Within DFT (PBE), indium aluminum sulfide (InAlS₃) [R-3] is found to have a length of lattice vector a of 6.342 angstrom and a lattice constant c of 17.29 angstrom. B20 RhGe [P2₁3] was studied in DFT (PBEsol), where its enthalpy of formation equals -0.56 eV per atom. In experiments on RhGe (Pnma), the formation enthalpy is -0.5897 eV/atom (direct synthesis calorimetry).